GGA-PBEsol gives RuCrZrTi (space group No. 99) a longitudinal speed of sound in a polycrystal of 5.774 km/s, a transverse speed of sound in a polycrystal of 3.044 km/s and an elastic Debye temperature of 408.2 K. PET-MAD-S 1.6 (machine-learned potential) predicts that AgLiNaP (space group No. 216) has a longitudinal speed of sound in a polycrystal of 4.363 km/s, a transverse speed of sound in a polycrystal of 2.162 km/s and an elastic Debye temperature of 284.2 K. PET-OMAD-S (machine-learned potential) gives InTe (space group Fm-3m) a longitudinal speed of sound in a polycrystal of 3.132 km/s, a transverse speed of sound in a polycrystal of 1.567 km/s and an elastic Debye temperature of 170.3 K. Measurements on InTe (I4/mcm) find a Debye temperature of 169 K (single crystal, calorimetric, T^3 term of the specific heat). SevenNet-l3i5 (machine-learned potential) predicts that SnCoLa3 (space group No. 221) has a longitudinal speed of sound in a polycrystal of 3.151 km/s, a transverse speed of sound in a polycrystal of 1.361 km/s and an elastic Debye temperature of 145.7 K. GGA-PBEsol gives Ga2Cu2SeS3 (space group No. 5) a longitudinal speed of sound in a polycrystal of 5.204 km/s, a transverse speed of sound in a polycrystal of 2.726 km/s and an elastic Debye temperature of 339.9 K. GGA-PBEsol predicts that NbTa2N3 (space group No. 190) has a longitudinal speed of sound in a polycrystal of 6.855 km/s, a transverse speed of sound in a polycrystal of 3.958 km/s and an elastic Debye temperature of 584.2 K. GGA-PBEsol predicts that MgSrBaP2 (space group No. 8) has a longitudinal speed of sound in a polycrystal of 4.628 km/s, a transverse speed of sound in a polycrystal of 2.678 km/s and an elastic Debye temperature of 291.9 K. PET-OMat-S (machine-learned potential) gives Sr2Ge (space group No. 225) a longitudinal speed of sound in a polycrystal of 3.844 km/s, a transverse speed of sound in a polycrystal of 2.340 km/s and an elastic Debye temperature of 229.3 K. GGA-PBEsol gives Sr2ZnGe3 (space group Cm) a longitudinal speed of sound in a polycrystal of 3.909 km/s, a transverse speed of sound in a polycrystal of 2.260 km/s and an elastic Debye temperature of 262.6 K. GGA-PBEsol predicts that SnLa4SeS2 (space group No. 119) has a longitudinal speed of sound in a polycrystal of 4.448 km/s, a transverse speed of sound in a polycrystal of 2.472 km/s and an elastic Debye temperature of 271.0 K. GGA-PBEsol gives Cd3PbSe2S2 (space group No. 5) a longitudinal speed of sound in a polycrystal of 2.798 km/s, a transverse speed of sound in a polycrystal of 1.119 km/s and an elastic Debye temperature of 124.0 K. GGA-PBEsol predicts that LuFeNO (space group P4/mmm) has a longitudinal speed of sound in a polycrystal of 5.768 km/s, a transverse speed of sound in a polycrystal of 3.341 km/s and an elastic Debye temperature of 490.6 K. PET-OMat-S (machine-learned potential) gives SnSrNaK (space group No. 216) a longitudinal speed of sound in a polycrystal of 3.210 km/s, a transverse speed of sound in a polycrystal of 1.875 km/s and an elastic Debye temperature of 190.7 K. PET-MAD-S 1.6 (machine-learned potential) gives Al4ZrHf (space group No. 216) a longitudinal speed of sound in a polycrystal of 6.369 km/s, a transverse speed of sound in a polycrystal of 4.010 km/s and an elastic Debye temperature of 509.3 K. LDA predicts that Ga2Cu2Se2TeS (space group No. 5) has a longitudinal speed of sound in a polycrystal of 4.608 km/s, a transverse speed of sound in a polycrystal of 2.436 km/s and an elastic Debye temperature of 291.8 K. MACE-MPA-0 (machine-learned potential) gives IrSb2 (space group Fm-3m) a longitudinal speed of sound in a polycrystal of 3.897 km/s, a transverse speed of sound in a polycrystal of 1.832 km/s and an elastic Debye temperature of 216.9 K.